Ru2Al3 (I4/mmm), (110) surface, 6.5 Å film
functional: DFT (PBEsol)
surface formation energy: 2.23 J m-2

monoclinic LaTaO4 (P21/c), Pb substituting for Ta, 12.5% Pb
functional: hybrid DFT (HSE06)
lattice parameter a: 7.712 Å
lattice constant b: 5.598 Å
lattice constant c: 7.826 Å
average distance from the dopant site to its 6 nearest neighbors: 2.152 Å
per-atom volume change ΔV/V0: 1.354 %

(100) YFeF6 surface (C2/m, No. 12), d_slab = 7.9 Å
functional: HISS
ionization potential: 11.30 eV

HP-Bi2O3 (P31c, No. 159), As_Bi center (3-fold site), 1 out of 16
functional: DFT (r2SCAN)
lattice parameter a: 7.774 Å
lattice constant c: 6.098 Å
average distance from the dopant site to its 3 nearest neighbors: 1.805 Å
per-atom volume change ΔV/V0: -0.539 %

alpha-TeO2, Sc_Te center, 1 out of 16
functional: DFT (PBEsol)
ΔE_sub: -4.76 eV

(010) In2PSb surface (Cm, No. 8), d_slab = 10.9 Å
functional: HISS+SOC
remark: doubtful: it includes the strain energy of another functional's geometry
surface formation energy: 0.55 J m-2

Ti2MnPt2PdAl2 (P-4m2), neutral Pt vacancy (next to 4 Al, 4 Mn and 4 Ti), 32-atom cell, from the pure elements
functional: hybrid DFT (HSE06)
remark: doubtful: it includes the strain energy of another functional's geometry
formation enthalpy: 3.42 eV

β-MgMoO4 (C2/m, No. 12), Pd_Mo center (site 2 of 2), 1 out of 4
functional: DSH
computed largest gap near EF: 4.331 eV
computed electronic gap between occupied and empty levels: 4.331 eV
expt.: undoped MgMoO4 (C2/m): band gap 4.97 eV (single crystal, optical absorption edge)

U2Ru2Sn (P4/mbm, No. 127)
functional: MACE-MPA-0 (machine-learned potential)
ΔEf: -0.29 eV/atom

(010) Hf2PtGe2 surface (C2/m, No. 12), d_slab = 4.0 Å
functional: DFT (PBEsol)
E_vac − EF: 4.45 eV

SrY3Zn4 (P4/mmm, No. 123), H_i^{0} center, relative to the pure elements, supercell of 32 atoms
functional: DFT (PBEsol)
formation enthalpy: -0.41 eV

SnPtS3Te (P3m1), P substituting for S (site 2 of 3), 1 in 12
functional: r2SCAN+rVV10
DOS within ~0.4 eV of EF: 0.293 states/eV per atom

WRu2Pt (P4/mmm, No. 123), V_Pt^{0} center, 32-atom simulation cell
functional: DFT (r2SCAN)
DOS within ~0.4 eV of EF: 0.605 states/eV per atom

K2AlGaSe4 (C2, No. 5)
functional: hybrid DFT (HSE06)
volume per atom: 31.1 Å³ per atom

(101) Rh2Pt surface (I4/mmm, No. 139), d_slab = 10.5 Å
functional: DFT (PBEsol)
DOS within ~0.2 eV of EF: 1.591 states/eV per atom

GaAl7As8 (Amm2, No. 38), Si_Al center (site 4 of 4), 1 out of 21
functional: hybrid DFT (HSE06)
computed largest gap near EF: 1.990 eV
computed electronic gap between occupied and empty levels: 0.000 eV

MgCd6Se3Te4 (R3m, No. 160), In_Cd center (site 5 of 6), 1 out of 18
functional: DFT-LDA
remark: doubtful: it includes the strain energy of another functional's geometry
ΔE_sub: 0.60 eV

PtPd2Ge4 (R-3m), Au substituting for Pt, 1 in 4
functional: DFT (r2SCAN)
ΔE_sub: 1.11 eV

LaRhAl2 (Cmcm, No. 63)
functional: MACE-MPA-0 (machine-learned potential)
volume per atom: 20.7 Å³ per atom

Y5Co2Pt (Fmmm, No. 69), Ni_Co center, 1 out of 8
functional: DFT (PBEsol)
DOS within ~0.4 eV of EF: 0.951 states/eV per atom

WPt6Cu (P4/mmm, No. 123), Co_Pt center (next to 4 Cu and 8 Pt), 1 out of 24
functional: PET-OMat-S (machine-learned potential)
ΔE_sub: 0.47 eV

K2NiO2, (110) thin film, ~11 Å thick
functional: PBEsol+SOC
maximum atom-resolved spin moment: 1.198 Bohr magnetons
magnitude of the largest atomic orbital magnetic moment: 0.011 Bohr magnetons

(001) Ag2TlAsS4 surface (I222, No. 23), d_slab = 12.1 Å
functional: DFT (r2SCAN)
mean distance to the closest neighbouring atom: 2.401 Å
vertical distance between the film's topmost and bottommost nuclei: 10.65 Å
minimum nearest-neighbour distance: 2.172 Å

Ti5Co (P63/mmc)
functional: hybrid DFT (HSE06)
DOS within ~0.4 eV of EF: 0.896 states/eV per atom

Ba6Ni5O15 (R32)
functional: hybrid DFT (HSE06)
computed largest gap near EF: 2.463 eV
computed electronic gap between occupied and empty levels: 2.463 eV
maximum atom-resolved spin moment: 1.698 Bohr magnetons

LaCu4Al8 (C2/m), Zn substituting for Al (14-fold site), 1 in 16
functional: mBEEF
DOS within ~0.4 eV of EF: 0.259 states/eV per atom

Ga7PAs4Sb2 (C2, No. 5), As_Sb^{0} center (site 2 of 2), relative to the pure elements, supercell of 28 atoms
functional: optB86b-vdW
remark: doubtful: it includes the strain energy of another functional's geometry
formation enthalpy: -0.60 eV

Pt3S2Te2Se2, 2D slab
functional: SCAN
ionization potential: 5.27 eV

ScPdIn2 (Cmcm), (001) surface, 3.6 Å film
functional: r2SCAN+D3(BJ)-ATM
DOS within ~0.2 eV of EF: 1.320 states/eV per atom

CdZnTe2 (R3m, No. 160), Bi_Cd center, 1 out of 7
functional: optB86b-vdW
computed largest gap near EF: 0.811 eV
computed electronic gap between occupied and empty levels: 0.000 eV

(110) Pd2Si surface (Fm-3m, No. 225), d_slab = 12.0 Å
functional: vdW-DF3-opt2
DOS within ~0.2 eV of EF: 0.343 states/eV per atom

(101) AuGaSe2 surface (I-42m, No. 121), d_slab = 10.3 Å
functional: HISS
remark: doubtful: it includes the strain energy of another functional's geometry
surface formation energy: 0.25 J m-2